First-principles data

Formula	Symmetry	System	Method	Result	lab value
Nd₂BiTe₄	Imma	(101)-oriented surface	r2SCAN+rVV10	surface energy 0.45 J/m²	-
ordered Sn₀.₅Ge₀.₅O₂	I4₁md	-	r2SCAN	theoretical band gap 1.92 eV	-
TiPtSi	F4̄3m	-	r2SCAN	shear modulus 78 GPa; Young's modulus 203 GPa	-
Sc6Fe16Ga7Si	Fm-3m	-	r2SCAN	net moment 1.37 μB per atom	-
BaRh₂Ir₂Si₄	C2/m	gap: HSE06	r2SCAN, with independent particles	thickness for an optical density of 3 at 193 nm 65 nm; film's refractive index n at 193 nm 1.93; film's extinction coefficient k at 193 nm 1.62	-
Sr₄Sb₂Se	I4̄2d	-	r2SCAN+rVV10	electron mass in the lightest direction 0.20 mₑ; electron mass in the heaviest direction 1.23 mₑ; density-of-states mass of the electrons 0.57 mₑ; electrons' distance to the next band at their edge 0.26 eV; electrons' least distance to the next band, among the states near their edge 0.17 eV; distance from the electrons' edge to the other spin's 0.00 eV	-
SeO₂	Ama2	-	r2SCAN+rVV10	volume 13.9 Å³ per atom	SeO2 (P42/mbc): volume 14.75 Å³/atom (286 K, diffraction)
MgNb₆In₂	I4/mmm	-	r2SCAN	bulk modulus 113 GPa	-
Zn₂AlTaN₄	I4̄	temperature: 300	HSE06	lattice thermal conductivity along c at 300 K by the Boltzmann equation in HSE06 45.13 W/(m K)	-
spinel CdAl2S4	Fd-3m	-	G0W0@r2SCAN, with spin-orbit coupling where it matters, averaged at 300 K, over all directions	mean hole mass by G0W0 0.92 mₑ	-
LuHfCN	R3m	-	r2SCAN	density 12.20 g/cm³; cohesive energy 7.25 eV/atom; states at Fermi level 0.08 per eV per atom	-
MgGaSiN₃	Cc	-	r2SCAN	theoretical least direct gap 4.23 eV	-
Mo₇N₆	R3̄m	spin-orbit: if heavy	r2SCAN	phonon-limited resistivity at 300 K along the best direction 27.57 μΩ cm; ratio of the highest to the lowest resistivity by direction 4.01; phonon-limited resistivity at 77 K by Ziman's formula in r2SCAN, with any correction for spin-orbit coupling 5.19 μΩ cm; rise of the phonon-limited resistivity with temperature at 300 K in r2SCAN, with any correction for spin-orbit coupling 0.391 % per K; Drude lifetime of the electrons at 300 K in r2SCAN, with any correction for spin-orbit coupling 3.8 fs; plasma energy in r2SCAN, with any correction for spin-orbit coupling 5.90 eV	-
Ga₉As₈N	P1	-	HSE06 with spin-orbit coupling where it matters, over all directions	mean electron mass 0.08 electron masses	-
Ca5Bi2O5	P4/mmm	-	r2SCAN	least plasma energy over polarisations 0.08 eV; ratio of the second-greatest to the greatest of the three principal plasma energies 1; share of sunlight that a flat surface absorbs 31 %; transmittance of daylight through a film 10 nm thick 72 %; plasmonic quality −ε1/ε2 at 633 nm 0.17; reflectance at 633 nm 72 %	-
Li₄MgPtS₄	C2/m	-	HSEsol	static permittivity 9.9	-
Sn₄Bi	R3̄m	-	r2SCAN	shear modulus 22 GPa; Young's modulus 57 GPa	-
KGaSb4	Pnma	-	GLLB-SC	theoretical excess of the least direct gap over the band gap in GLLB-SC 0.00 eV	-
GaHf₃Zr₃TaO₁₆	P1	-	r2SCAN	shear modulus 101 GPa; Young's modulus 260 GPa	-
ordered Zr₀.₇₅Ti₀.₂₅N	R3̄m	-	isotropic Eliashberg theory in r2SCAN	superconducting temperature by isotropic Eliashberg theory 13.1 K	-
LiIn₃AlAs₃Se₂	Imm2	(101)-oriented surface	r2SCAN+rVV10	surface energy 0.70 J/m²	-
LiTaSF₄	P4/nmm	-	r2SCANh	energy of formation -2.95 eV per atom	-
Mg2ZnO3	P-3m1	temperature: 300	Boltzmann equation in PET-MAD, on a structure that the potential relaxed and DFT didn't	mean lattice thermal conductivity at 300 K by the Boltzmann equation in a learned potential 11.65 W/(m K); lattice thermal conductivity in its best direction at 300 K by the Boltzmann equation in a learned potential 13.15 W/(m K); lattice thermal conductivity in its worst direction at 300 K by the Boltzmann equation in a learned potential 8.64 W/(m K); ratio of the best direction's lattice thermal conductivity to the worst's at 300 K by the Boltzmann equation in a learned potential 1.52; mean lattice thermal conductivity with one isotope of each element at 300 K by the Boltzmann equation in a learned potential 12.04 W/(m K); mean width of the phonons, as a share of their frequency, at 300 K by the Boltzmann equation in a learned potential 2.04 %	-
Y₉HgTaMo₅O₃₂	P2	-	PBEsol	bulk modulus 120 GPa	-
MgZnAsI	R3̄m	temperature: 300	Boltzmann equation in r2SCAN+rVV10	mean lattice thermal conductivity at 300 K by the Boltzmann equation in r2SCAN 2.00 W/(m K); lattice thermal conductivity in its worst direction at 300 K by the Boltzmann equation in r2SCAN 0.68 W/(m K); ratio of the best direction's lattice thermal conductivity to the worst's at 300 K by the Boltzmann equation in r2SCAN 3.90; mean width of the phonons, as a share of their frequency, at 300 K by the Boltzmann equation in r2SCAN 4.48 %; share of the lattice thermal conductivity that is tunnelling between modes at 300 K by the Boltzmann equation in r2SCAN 9.69 %	-
MgB₂C₂	Cmce	-	HSE06	theoretical band gap 1.89 eV	-
LaMgCo	Cmcm	-	r2SCAN	density 5.04 g/cm³; energy above competing phases 77 meV/atom; cohesive energy 3.48 eV/atom; states at Fermi level 0.43 per eV per atom	-
Ti₆PtPb	F4₁32	-	r2SCAN	density 8.36 g/cm³; energy above competing phases -30 meV/atom; cohesive energy 5.02 eV/atom; states at Fermi level 0.88 per eV per atom	-
Y₂CF₂	P3̄m1	-	DD-RSH-CAM with spin-orbit coupling	theoretical band gap 2.30 eV	-
BaAgCuSiTe4	P31	-	r2SCAN	energy of formation -0.63 eV per atom	-
ScNiZnSn	F-43m	-	PBEsol	energy of formation -0.40 eV per atom	-
MgAs₂O₆	P3̄1m	temperature: 300	Boltzmann equation in r2SCAN	mean lattice thermal conductivity at 300 K by the Boltzmann equation in r2SCAN 19.58 W/(m K); lattice thermal conductivity in its worst direction at 300 K by the Boltzmann equation in r2SCAN 9.35 W/(m K); ratio of the best direction's lattice thermal conductivity to the worst's at 300 K by the Boltzmann equation in r2SCAN 2.64; mean width of the phonons, as a share of their frequency, at 300 K by the Boltzmann equation in r2SCAN 0.90 %; share of the lattice thermal conductivity that is tunnelling between modes at 300 K by the Boltzmann equation in r2SCAN 1.46 %	-